Simulation summary

rev-vdW-DF2 run on Heusler Co2MnSi (space group Fm-3m) finished: volume = 11.0 Å^3/atom [experiment: volume = 11.09 Å³/atom (diffraction)]
PBEsol run on TmPt2 (space group Fd-3m) finished: volume = 17.9 Å^3/atom [experiment: volume = 17.97 Å³/atom (diffraction)]
SCAN run on smithsonite (zinc(II) carbonate) finished: volume = 9.3 Å^3/atom [experiment: volume = 9.39 Å³/atom (diffraction)]
r2SCAN0 run on siderite (iron(II) carbonate) (space group R3̄c, rhombohedral) finished: volume = 9.6 Å^3/atom [experiment: volume = 9.77 Å³/atom (diffraction)]
revPBE+D3 run on double perovskite barium gadolinium niobate (space group I4/m, tetragonal) finished: volume = 15.3 Å^3/atom [experiment: volume = 15.33 Å³/atom (diffraction)]
r2SCAN+D4 run on ZrPt (space group Cmcm, orthorhombic) finished: volume = 19.0 Å^3/atom [experiment: ZrPt (Pm-3m): volume = 18.13 Å³/atom (diffraction)]
optB88-vdW run on zircon-type gadolinium orthovanadate finished: volume = 13.9 Å^3/atom [experiment: volume = 13.86 Å³/atom (293 K, diffraction)]
optB86b-vdW run on Ruddlesden–Popper Sr₃Ti₂O₇ finished: volume = 12.9 Å^3/atom [experiment: volume = 12.92 Å³/atom (diffraction)]